Computed values

Within GGA-PBE, Mg3ScAg4 (space group Im-3m) is found to have a bulk modulus K of 66 GPa. ordered Ga0.5Al0.5As0.5Sb0.5 (space group P3m1, No. 156) was studied in GGA-PBE, where its bulk modulus K equals 53 GPa. Al3P2As (space group Imm2) was studied in SevenNet-0 (machine-learned potential), where its bulk modulus K equals 85 GPa. Within revPBE+D3, Na3P (space group Immm, No. 71) is found to have a bulk modulus K of 21 GPa. When Na3P (hexagonal Na3As-type, P63/mmc) is measured, the bulk modulus is 26.5 GPa (powder, 300 K, XRD pressure-volume data). RuMoIr2Si8 (space group P2/m) was studied in PET-OMAD-S (machine-learned potential) (remark: doubtful: it relaxed to a cell whose proportions differ from the given one's by over 8%), where its bulk modulus K equals 129 GPa. Within SevenNet-0 (machine-learned potential), Na4Ta3SbO12 (space group P-1, No. 2) is found to have a bulk modulus K of 120 GPa. Ca2ZnCoSi4O12 (space group C2, No. 5) was studied in PET-OMat-S (machine-learned potential), where its bulk modulus K equals 97 GPa. Within MACE-MPA-0 (machine-learned potential), LaYTa2O8 (space group P2) is found to have a bulk modulus K of 128 GPa. PtNiGeSi (space group Pmn21) was studied in PET-OMat-S (machine-learned potential), where its bulk modulus K equals 147 GPa. Within SevenNet-l3i5 (machine-learned potential), In6P2SbAs3 (space group Pm, No. 6) is found to have a bulk modulus K of 47 GPa. Sn2PbSiGe4 (space group Pm, No. 6) was studied in GFN1-xTB (tight binding), where its bulk modulus K equals 61 GPa. SrCaSn2O6 (space group Fm-3m) was studied in rigid-ion Morse (force field), where its bulk modulus K equals 157 GPa. Within PET-OMat-S+D3(BJ) (machine-learned potential), BiSb3Te6 (space group Pm, No. 6) is found to have a bulk modulus K of 30 GPa. Experiment gives BiSb3Te6 (alloy, R-3m) a bulk modulus of 39 GPa (ultrasonic pulse-echo). Within SevenNet-0 (machine-learned potential), Ba2TaSnO6 (space group Fm-3m) is found to have a bulk modulus K of 108 GPa. PtPd3Ge4 (space group Cmc21) was studied in PET-OMat-S (machine-learned potential), where its bulk modulus K equals 127 GPa. InGa6Sb7 (space group Imm2, No. 44) was studied in MACE-MPA-0 (machine-learned potential), where its bulk modulus K equals 48 GPa.